First-principles data

Experiment gives unstrained AgInW2O8 (P2/c) a volume of 12.95 Å³/atom (diffraction). DFT-PBEsol predicts that silver indium tungstate (space group P2/c) ((001) in-plane biaxial strain of -1.6%) has a volume of 12.2 Å^3/atom.
Measurements on Cd2Ta2O7 (Fd-3m) find a volume of 12.71 Å³/atom (diffraction). WC predicts that cadmium pyrotantalate (space group Fd-3m) has a volume of 12.7 Å^3/atom.
PET-MAD-S 1.6 (machine-learned potential) predicts that V2W3 (space group C2/m) has a volume of 15.0 Å^3/atom.
As measured, unstrained La2IrIn8 (P4/mmm) has a volume of 24.79 Å³/atom (293 K, diffraction). DFT-r2SCAN predicts that La2IrIn8 (space group P4/mmm) ((001) in-plane biaxial strain of +2.4%) has a volume of 26.1 Å^3/atom.
When PbSe (Fm-3m) is measured, the volume is 28.45 Å³/atom (120 K, diffraction). rev-vdW-DF2 predicts that PbSe (space group Cmcm) has a volume of 28.7 Å^3/atom.
SevenNet-0 (machine-learned potential) gives Sc2InGaSe6 (space group R3) a volume of 24.7 Å^3/atom.
CHGNet 0.3.0 (machine-learned potential) gives BaCrSb2 (space group I4/mmm) (at 4.5 GPa) a volume of 27.2 Å^3/atom.
PET-OMat-S (machine-learned potential) predicts that ordered Al0.5Ga0.5N (space group Pmc2_1) has a volume of 11.2 Å^3/atom.
DFT (LDA) predicts that Li2BiSbTe4 (space group Pmma) has a volume of 28.1 Å^3/atom.
Experimentally, AgReO4 (I41/a) has a volume of 14.18 Å³/atom (297 K, diffraction). SevenNet-l3i5 (machine-learned potential) gives AgReO4 (space group I41/a) a volume of 15.1 Å^3/atom.
SevenNet-0 (machine-learned potential) gives V2CN (space group P4/mmm) (at p = 8 GPa) a volume of 8.6 Å^3/atom.
DFT-PBEsol predicts that ordered Si0.5Ge0.5O2 (space group F-43m) (remark: doubtful: two programs disagree under PBEsol) has a volume of 18.9 Å^3/atom.